First-principles data

Calculations on Ta₄CN₃ (P2/m, monoclinic) with DFT-PBEsol (remark: without LO-TO splitting) yield a highest-frequency Γ mode without LO–TO splitting of 755 cm⁻¹.

With DFT-PBEsol, we obtain for Nb₃Ru (Immm, orthorhombic) (remark: without LO-TO splitting) a highest-frequency Γ mode without LO–TO splitting of 264 cm⁻¹.

With DFT-HSE06, we obtain for BaNiSn₃ (I4mm, tetragonal) (+2% biaxial strain in the (001) plane, other dimensions held) (remark: without LO-TO splitting) a highest-frequency Γ mode without LO–TO splitting of 173 cm⁻¹.

With DFT-PBEsol, we obtain for Al3BP3As (Pmm2) (remark: without LO-TO splitting) a highest-frequency Γ mode without LO–TO splitting of 641 cm⁻¹.

With DFT-PBEsol, we obtain for TiPt₃ (I4/mmm, tetragonal) (remark: without LO-TO splitting) a highest-frequency Γ mode without LO–TO splitting of 194 cm⁻¹.

Calculations on Sr₂RhAg (P4/mmm, tetragonal) with DFT-HSE06 (remark: without LO-TO splitting) yield a highest-frequency Γ mode without LO–TO splitting of 143 cm⁻¹.

With MACE-MPA-0 (machine-learned potential), we obtain for Hf4N (Cmmm) (remark: without LO-TO splitting) a highest-frequency Γ mode without LO–TO splitting of 473 cm⁻¹.

Calculations on Cs₃AgTe (P6₃/m, hexagonal) (-1% uniaxial strain along [0001]) with SevenNet-0 (machine-learned potential) (remark: without LO-TO splitting) yield a highest-frequency Γ mode without LO–TO splitting of 191 cm⁻¹.

With DFT-PBEsol, we obtain for GdScO3 (Pnma) (+2% uniaxial strain along [100]) (remark: without LO-TO splitting) a highest-frequency Γ mode without LO–TO splitting of 643 cm⁻¹. Experimentally, unstrained GdScO3 (Pnma) has a highest zone-centre phonon of 669 cm⁻¹ (single crystal, polarized Raman scattering at room temperature).

Calculations on Au₂N₂C₂SO (Pm, monoclinic) (+2% biaxial strain in the (001) plane) with r2SCAN+D3(BJ) (remark: without LO-TO splitting) yield a highest-frequency Γ mode without LO–TO splitting of 2260 cm⁻¹.

With DFT-PBEsol, we obtain for YZrAl₄ (F-43m, cubic) (remark: without LO-TO splitting) a highest-frequency Γ mode without LO–TO splitting of 442 cm⁻¹.

With PET-MAD-S 1.6 (machine-learned potential), we obtain for Sn₂SiC (P3m1, trigonal) (remark: without LO-TO splitting) a highest-frequency Γ mode without LO–TO splitting of 827 cm⁻¹.

With DFT-r2SCAN, we obtain for Hf₃CO₂ (Immm, orthorhombic) (+2% biaxial strain in the (001) plane, other dimensions held) (remark: without LO-TO splitting) a highest-frequency Γ mode without LO–TO splitting of 682 cm⁻¹.

Calculations on CdMgAsO₄F (C2/c, monoclinic) with DFT-r2SCAN (remark: without LO-TO splitting) yield a highest-frequency Γ mode without LO–TO splitting of 862 cm⁻¹.

Calculations on BBr₃ (boron(III) bromide) (P6₃/m, hexagonal) (at 2 GPa) with vdW-DF-cx (remark: without LO-TO splitting) yield a highest-frequency Γ mode without LO–TO splitting of 795 cm⁻¹.

With DFT-PBEsol, we obtain for GeSi₅ (Imm2, orthorhombic) (remark: without LO-TO splitting) a highest-frequency Γ mode without LO–TO splitting of 499 cm⁻¹.

With DFT-PBEsol, we obtain for BeZnTe2 (Pmc21) (remark: without LO-TO splitting) a highest-frequency Γ mode without LO–TO splitting of 476 cm⁻¹.

With DFT-HSE06, we obtain for Ba₃Sr₃P₃ICl₂ (Cm, monoclinic) (-3.6% biaxial strain in the (001) plane, other dimensions held) (remark: without LO-TO splitting) a highest-frequency Γ mode without LO–TO splitting of 269 cm⁻¹.

With DFT-r2SCAN, we obtain for A15 trichromium silicide (-3.6% biaxial strain in the (001) plane, other dimensions held) (remark: without LO-TO splitting) a highest-frequency Γ mode without LO–TO splitting of 502 cm⁻¹.

Calculations on MnCo2Al (Fm-3m) (-0.8% biaxial strain in the (001) plane) with MACE-MPA-0 (machine-learned potential) (remark: without LO-TO splitting) yield a highest-frequency Γ mode without LO–TO splitting of 331 cm⁻¹.

With DFT-HSE06, we obtain for Pt₅Au (P4/mmm, tetragonal) (remark: without LO-TO splitting) a highest-frequency Γ mode without LO–TO splitting of 194 cm⁻¹.

With DFT-HSE06, we obtain for ordered In₀.₂₅Ga₀.₇₅P (Pm, monoclinic) (remark: without LO-TO splitting) a highest-frequency Γ mode without LO–TO splitting of 387 cm⁻¹.

Calculations on MoCl₃ (molybdenum(III) chloride) (R-3c, rhombohedral) with DFT-r2SCAN (remark: without LO-TO splitting) yield a highest-frequency Γ mode without LO–TO splitting of 341 cm⁻¹.

Calculations on Ca₃Zn₂Ga (P4/mmm, tetragonal) (+0.5% biaxial strain in the (100) plane) with DFT-r2SCAN (remark: without LO-TO splitting) yield a highest-frequency Γ mode without LO–TO splitting of 178 cm⁻¹.

Calculations on CaIn₃ (Pm-3m, cubic) with DFT-PBEsol (remark: without LO-TO splitting) yield a highest-frequency Γ mode without LO–TO splitting of 184 cm⁻¹.

With DFT-r2SCAN, we obtain for RbCrF₆ (R-3, rhombohedral) (-2.4% biaxial strain in the (0001) plane) (remark: without LO-TO splitting) a highest-frequency Γ mode without LO–TO splitting of 665 cm⁻¹.

Calculations on CaTiIr (P4/nmm, tetragonal) with PET-OMat-S (machine-learned potential) (remark: without LO-TO splitting) yield a highest-frequency Γ mode without LO–TO splitting of 282 cm⁻¹.

Calculations on ordered Hg₀.₅Mg₀.₅Se (Pmc2₁, orthorhombic) (+3.6% biaxial strain in the (001) plane) with DFT-HSE06 (remark: without LO-TO splitting) yield a highest-frequency Γ mode without LO–TO splitting of 260 cm⁻¹.

With MACE-MPA-0 (machine-learned potential), we obtain for InGa₃NP₂As (Pmm2, orthorhombic) (-1.5% biaxial strain in the (001) plane) (remark: without LO-TO splitting) a highest-frequency Γ mode without LO–TO splitting of 463 cm⁻¹.

With DFT-HSE06, we obtain for Ti₂VSi₂ (P4/mbm, tetragonal) (remark: without LO-TO splitting) a highest-frequency Γ mode without LO–TO splitting of 505 cm⁻¹.

With DFT-r2SCAN, we obtain for BaPdH₆ (R-3m, rhombohedral) (on the lattice of SrPdH6) (remark: without LO-TO splitting) a highest-frequency Γ mode without LO–TO splitting of 2053 cm⁻¹.

With DFT-PBEsol, we obtain for AgSbO2 (C2/c) (on the lattice of NaSbO2) (remark: without LO-TO splitting) a highest-frequency Γ mode without LO–TO splitting of 555 cm⁻¹.